First-principles data

CdZn$_{4}$SSe$_{4}$ [I$\bar{4}$m2] / HSEsol / calculated energy gap 2.07 eV
ordered PbS$_{0.25}$Se$_{0.25}$Te$_{0.5}$ [Pmm2, No. 25] / r²SCAN+SOC / volume per atom 31.7 A^3/atom
MnCuF$_{6}$ [R$\bar{3}$] / r2SCAN (remark: not the ground state) / ΔE$_{f}$ -2.33 eV/atom
ScLiSSe [R3m] / HSE06 / calculated energy gap 2.45 eV
B27 TiSi / r2SCAN / lowest q = 0 optical phonon frequency ν$_{opt}$ (minus sign if imaginary) 174.2 cm-1
TiMoN$_{2}$ [Amm2], at the lattice parameters of WMoN$_{2}$ / HSE06 / electronic density of states near the Fermi level (within about 0.2 eV) 0.088 states/eV per atom
Sn2Be2SSe3 [P3m1] / r2SCAN / ΔE$_{f}$ -0.55 eV/atom
Pb$_{3}$SnSe$_{4}$ [R$\bar{3}$m], -3% equibiaxial strain in (0001), other strain components zero / GFN1-xTB (tight binding) (remark: without LO-TO splitting) / highest phonon wavenumber at q = 0 (without LO–TO splitting) 211 cm-1
V2PtGa [P4/mmm] / MACE-MPA-0 (machine-learned potential) / lowest q = 0 optical phonon frequency ν$_{opt}$ (minus sign if imaginary) 91.06 cm-1
CaYSe$_{2}$ [R$\bar{3}$m] / SevenNet-l3i5 (machine-learned potential) / ΔE$_{f}$ -1.87 eV/atom
VS$_{2}$ [R3m], -3.6% axial strain along [1$\bar{1}$00] at fixed cross-section / PBEsol+SOC / electronic density of states near the Fermi level (within about 0.2 eV) 0.682 states/eV per atom / maximum local spin moment 0.550 Bohr magnetons / largest absolute orbital contribution to an atom's magnetic moment 0.001 Bohr magnetons
CsLiOsO$_{4}$ [I$\bar{4}$] / PBEsol / volume per atom 21.1 A^3/atom
ordered Sn$_{0.5}$Ge$_{0.5}$C$_{3}$ [P3m1] / PET-MAD-S 1.6 (machine-learned potential) / incompressibility 200 GPa
Mg$_{2}$Pd$_{2}$Al [Immm], +1.5% uniaxial strain parallel to [001] / EAM (force field) (remark: doubtful: it relaxed to a cell whose proportions differ from the given one's by over 8%) / E$_{strained}$ − E$_{unstrained}$ 0.786 meV/atom / σ (uniaxial, tension positive) 0.875 GPa
Au$_{4}$Al$_{3}$ [I4/mmm], applied [110]–[001] shear of +1.8% / r2SCAN / electronic density of states near the Fermi level (within about 0.2 eV) 0.145 states/eV per atom / E$_{strained}$ − E$_{unstrained}$ 0.675 meV/atom / tangential stress 0.756 GPa
Rb$_{2}$ScInBr$_{6}$ [R$\bar{3}$] / PBEsol / volume per atom 35.4 A^3/atom
rock-salt ScS [Fm-3m], -2.25% uniaxial strain along [001], other dimensions held / r2SCAN / electronic density of states near the Fermi level (within about 0.2 eV) 0.497 states/eV per atom / avg. Fermi velocity v$_{F}$ 7.635 10⁵ m/s / E$_{strained}$ − E$_{unstrained}$ 8.117 meV/atom / σ (uniaxial, tension positive) -6.773 GPa
Pt$_{4}$Ag$_{6}$LiAu [I4/mmm] / HSE12s / calculated energy gap 0.00 eV
RuPd$_{2}$NiGe$_{2}$ [P$\bar{4}$m2], +1.5% axial strain along [001] at fixed cross-section / PBEsol / lowest q = 0 optical phonon frequency ν$_{opt}$ (minus sign if imaginary) 80.35 cm-1
Cu3VSe3Te [R3m] / PET-OMAD-S (machine-learned potential) / incompressibility 38 GPa
La$_{2}$RhAu [R3m] / LAK / ΔE$_{f}$ -0.88 eV/atom
Ga4Sb3As [R3m] / PBEsol / electronic density of states near the Fermi level (within about 0.2 eV) 0.038 states/eV per atom
La$_{2}$TeSeCl$_{2}$ [Pmm2] / B3PW91 / calculated energy gap 3.40 eV
Zr$_{2}$CuAl [I4/mmm] / PET-MAD-S 1.6 (machine-learned potential) (remark: without LO-TO splitting) / highest phonon wavenumber at q = 0 (without LO–TO splitting) 339 cm-1
Fe$_{6}$Co$_{4}$NiPd [C2/m] / r2SCAN (remark: doubtful: it relaxed to a cell whose proportions differ from the given one's by over 8%) / volume per atom 11.9 A^3/atom
Li$_{2}$ZnCl$_{4}$ [P$\bar{4}$2m] / PBEsol / volume per atom 22.5 A^3/atom [measured: Li2ZnCl4 (Fd-3m): volume 19.77 Å³/atom (diffraction)]
Fe$_{2}$NiZnC [P4/mmm] / PBEsol+DMFT / maximum long-time d-shell magnetic moment in the paramagnetic phase 1.250 Bohr magnetons / largest instantaneous d-shell moment m$_{inst}$ 2.046 Bohr magnetons / quasiparticle mass renormalisation 2.964
HfSSe [P$\bar{3}$m1] / PET-MAD-S 1.6 (machine-learned potential) (remark: doubtful: it includes the strain energy of another functional's geometry) / ΔE$_{f}$ -1.69 eV/atom
AgHg2InS4 [I-42m] / r2SCAN / volume per atom 25.3 A^3/atom
Ba$_{2}$TlNbO$_{6}$ [I4/m] / r2SCAN / Hill-averaged shear modulus G$_{H}$ 43.01 GPa / Young's modulus (Voigt–Reuss–Hill average) 117.1 GPa / stiffness matrix element C11 219.8 GPa / stiffness matrix element C12 86.97 GPa / stiffness matrix element C13 106.0 GPa
Rb$_{2}$CaBr$_{2}$I$_{2}$ [I4/mmm] / PBEsol / calculated energy gap 3.84 eV
Ga$_{2}$SnTe [I$\bar{4}$2d] / r2SCAN (remark: doubtful: the gap is so narrow that the bands may be inverted) / directionally averaged hole effective mass (harmonic mean) 0.057 mₑ